Q: What does HSE06 give for a FeNi3(1 0 0) slab in P4/nmm (7.3 Å film)?
A: The theoretical band gap is 0.00 eV.

Q: What does HSE12 give for a Pb4Se5Sn(1 0 0) slab in C2/m (6.2 Å film)?
A: The theoretical band gap is 1.00 eV.

Task: estimate the vdW-DF3-opt2 result for the (001) surface of Cr in Pm-3n (12.9 Å film).
Answer: theoretical band gap 0.00 eV
Measurements on bulk Cr (phase not stated) find a band gap of 0 eV (metallic, no gap).

Q: What does optPBE-vdW give for Cl2CrF4La in I4/mmm?
A: The theoretical band gap is 1.58 eV.

Q: What does r2SCAN+SOC give for a Cu2Mg3Rh(1 1 0) slab in P4/mmm (8.9 Å film)?
A: The theoretical band gap is 0.00 eV.

Q: What does B1WC give for K2NiF4-type calcium orthogermanate in I4/mmm?
A: The theoretical band gap is 4.83 eV.

Q: What does HSEsol give for the (100) surface of Pb4SnTe5 in I4/mmm (9.1 Å film)?
A: The theoretical band gap is 1.05 eV.
Measurements on Pb0.8Sn0.2Te (alloy, Fm-3m) find a band gap of 0.21 eV (300 K, p-type, electrolyte contact, near-surface region, capacitance-voltage extrapolation).

Task: estimate the HSE06 result for In3S4Se2Y3 in P1.
Answer: theoretical band gap 1.24 eV

Task: estimate the MS-PBEl result for HT-GePtTi.
Answer: theoretical band gap 0.00 eV

Q: What does vdW-DF give for the (001) surface of LiInSi2O6 in C2/c (5.1 Å film)?
A: The theoretical band gap is 1.27 eV.

Q: What does optB86b-vdW give for InScZr4 in Cmmm?
A: The theoretical band gap is 0.00 eV.

Q: What does rVV10 give for a 2D sheet of manganese disulfide in P-3m1 (1 layer)?
A: The theoretical band gap is 0.00 eV.
Experiment gives bulk MnS2 (Pa-3) a band gap of 2.0 eV (approximate value quoted from Zhou et al.).

Task: estimate the HSE06 result for a (101) film of BaMg (about 12 Å thick, with La for the outermost Ba).
Answer: theoretical band gap 0.00 eV

Task: estimate the PBEsol result for a Pd2SiY(10-10) slab in P6_3/mmc (14.7 Å film).
Answer: theoretical band gap 0.00 eV

Task: estimate the HISS result for a double perovskite AlCa2NbO6(0 1 0) slab (10.8 Å film).
Answer: theoretical band gap 5.18 eV

Q: What does HSE06@PBE give for Al4CO4 in Cmc21?
A: The theoretical band gap is 5.14 eV.

Q: What does HSE06 give for Cu2ZnSiTe4 in Fmm2?
A: The theoretical band gap is 1.03 eV.
As measured, Cu2ZnSiTe4 (tetragonal, I-42m) has a band gap of 1.47 eV.

Task: estimate the HSE06 result for a slab cut parallel to the (11-20) plane of dimolybdenum carbide (about 10 Å thick, with Ti for the outermost Mo).
Answer: theoretical band gap 0.00 eV

Task: estimate the r2SCAN result for Mg4O5V in I4/m (remark: not the ground state).
Answer: theoretical band gap 1.51 eV

Task: estimate the HSE12s result for a MgO3Zn2(10-10) slab in P-3m1 (10.4 Å film).
Answer: theoretical band gap 1.56 eV
In the lab, MgO3Zn2 (alloy, P63mc) shows a band gap of 3.99 eV (film, optical transmission).

Task: estimate the HSE06+D3 result for a sheet of InGa3TeSe3 in Cm (1 layer).
Answer: theoretical band gap 1.89 eV

Q: What does r2SCAN+SOC give for HfZrCu3 in Cmcm?
A: The theoretical band gap is 0.00 eV.

Task: estimate the r2SCAN+D3(BJ) result for a sheet of Nb2Te in P4/nmm (2 layers).
Answer: theoretical band gap 0.00 eV

Q: What does HSE06 give for a Mo3Ta4(0001) slab in R-3m (13.1 Å film)?
A: The theoretical band gap is 0.00 eV.